orthorhombic strontium peroxide (SrO2) (space group #63), uniaxial strain ε = +2.25% along [001]
functional: DFT-PBEsol
ΔE vs. the undeformed cell: 3.775 meV per atom
σ (uniaxial, tension positive): 3.055 GPa

ZnPtAs (space group F-43m), on the lattice of MgPtAs
functional: HSE03+SOC
lowest q = 0 optical phonon frequency ν_opt (minus sign if imaginary): 109.5 1/cm

tetragonal Hf3NbRh2 (space group #123)
functional: vdW-DF2
density of states within about 0.2 eV of the Fermi energy: 0.791 states/eV per atom

SnSe2 (space group R-3m), at 3 GPa
functional: r²SCAN+rVV10
computed band gap E_g: 0.16 eV
expt.: SnSe2 (1T layered hexagonal (trigonal), P-3m1) at ambient pressure: band gap = 1.0 eV (optical absorption)

Ba2SrAs2 (space group P-3m1), +1.5% biaxial strain in the (0001) plane, other dimensions held
functional: DFT-PBEsol
ΔE vs. the undeformed cell: 4.087 meV per atom
mean in-plane stress σ_∥ (positive = tensile): 1.209 GPa

monoclinic Se2Te (space group #5)
functional: optPBE-vdW
remark: doubtful: it relaxed to a cell whose proportions differ from the given one's by over 8%; without LO-TO splitting
highest phonon wavenumber at q = 0 (without LO–TO splitting): 174 1/cm

rhombohedral CsNa2As (space group #160)
functional: DFT-r2SCAN
ΔH_f: -0.49 eV atom⁻¹

SrOCl (space group C2/m), on the lattice of CaOCl
functional: MACE-MPA-0+D3(BJ) (machine-learned potential)
remark: without LO-TO splitting
highest phonon wavenumber at q = 0 (without LO–TO splitting): 995 1/cm